AuCuPt (I4mm) by r²SCAN => unscreened plasma energy of free electrons 7.07 eV, least unscreened plasma energy over polarisations 6.72 eV, plasmonic quality −ε1/ε2 at 633 nm 0.57, sunlight absorbed by an opaque piece 32 %, daylight through a 10 nm film 26 %, width of hyperbolic range 0.00 eV
Nb3SiS6 (P6322) by r²SCAN => mean Bader basin volume (Nb) 13.3 Å³, mean Bader basin volume (Si) 10.9 Å³, mean Bader basin volume (S) 21.9 Å³
YV2Fe5Co5 (Imm2) by r²SCAN => nearest neighbours (Co–Co) 2.33 Å, nearest neighbours (Fe–Fe) 2.34 Å, nearest neighbours (V–V) 2.37 Å, nearest neighbours (Fe–Co) 2.40 Å, nearest neighbours (Y–Co) 2.99 Å
SnRuY2 (P4/mmm) by r²SCAN => interband ε2 (0.5 eV) 34, interband ε2 (0.75 eV) 25, interband ε2 (1 eV) 33, interband ε2 (1.25 eV) 32, interband ε2 (1.5 eV) 25, interband ε2 (2 eV) 23
AgLiH2F8 (P-1) by r2SCAN+rVV10 => electron density of states mass 16 m_e, effective density of conduction states at 300 K 1.6e+21 per cm³, distance to the next conduction band 0.01 eV, hole mass 7.9 m_e, hole density of states mass 10 m_e, effective density of valence states at 300 K 8.5e+20 per cm³
C18H18N2O8 (P-1) by r2SCAN+rVV10 => volume 8.8 Å³ per atom; vs expt.: volume = 9.83 Å³/atom (294 K, diffraction)
CuC32N8Cl16 (C2/m) by r2SCAN+rVV10 => magnetic moment 0.02 μB per atom
InGeS3 (C2/m) by r2SCAN+rVV10 => bulk modulus 33 GPa